DFT results

Formula	Space group	Case	experiment	Functional	Volume [Å3/atom]
scheelite-type strontium molybdate	-	-	volume 14.71 Å³/atom (diffraction)	r²SCAN	15
NiAs-type IrSn	-	P = 3 GPa	IrSn (P63/mmc) at ambient pressure: volume 19.05 Å³/atom (diffraction)	GAM	20
AgSn₅	Cmmm	-	-	AM05	25
LiO₂Cl	Cmcm	P = 2 GPa	LiO2Cl (P42/ncm) at ambient pressure: volume 14.35 Å³/atom (293 K, diffraction)	r²SCAN+D3(BJ)	13
Y3AgAl3Si2	P-62m	-	-	LDA	19
ordered CdS₀.₅Se₀.₅	P-4m2	under biaxial strain of +1.5% in the (110) plane	-	Stillinger-Weber (force field)	27
Ba5Sb2OTe	P4/mmm	-	-	r²SCAN	39
KRb2YI6	R-3	-	-	TPSSh	52
C15 LaCo₂	Fd-3m	-	-	vdW-DF-C09	15
Ra₂ZrSnO₆	Fm-3m	-	-	HSE	15
Hf₃Se₂	I4/mmm	-	-	r²SCAN+D3(BJ)	21
Hf₂Zr₃VN₆	P-62m	-	-	LDA	11
ZrNbV₄	F-43m	-	-	HSE	15
Ba3P2O2Se6	P-3m1	-	-	LDA	26
YRu2P2	I4/mmm	-	-	MS-PBEl	16
VTaC	P2₁/m	-	-	r²SCAN	12